Computed values

Q: What does the study of adsorption in the RPA (on RPBE's orbitals and structures) give for a (001) slab of monoclinic Hf2CuSi2 (#12)?
A: The energy of on-top CO relative to the most favourable alternative site in the random-phase approximation is -0.36 eV.

Measurements on Li2SnTeO6 (Pnn2) find a volume of 10.89 Å³/atom (diffraction).
Task: estimate the r2SCAN result for Li2SnTeO6 (Pnn2).
Answer: cell volume per atom 10.9 A^3/atom